Calculated properties

KBaSb [P6_3/mmc]
functional: MVS
hole eff. mass (directional harmonic avg.): 0.226 m0

CsCuTe [P63/mmc]
functional: HSE06 hybrid DFT
theoretical energy gap: 1.50 eV

Ca5TeSe4 [Immm], P = 0.5 GPa
functional: PET-MAD-S 1.6 (machine-learned potential)
average volume per atom: 27.2 Å³/atom

Sc5InN6 [P-3m1]
functional: DFT (PBEsol)
remark: doubtful: the gap is so narrow that the bands may be inverted
electron band mass: 0.33 m0

CuAu-ordered CuAlSe2
functional: HSE06+D3(BJ)
theoretical energy gap: 2.14 eV
experimental value: CuAlSe2 (I-42d): band gap = 2.67 eV (295 K)

CsVN2 [Fd-3m]
functional: HSE06 hybrid DFT
remark: without LO-TO splitting
maximum zone-center phonon frequency (no LO-TO splitting): 1072 cm^-1

In3PAsSb [P3m1]
functional: PET-MAD-S 1.6 (machine-learned potential)
E_f: -0.30 eV/atom

K2TiWN4 [I-4]
functional: HSE06 hybrid DFT
theoretical energy gap: 2.96 eV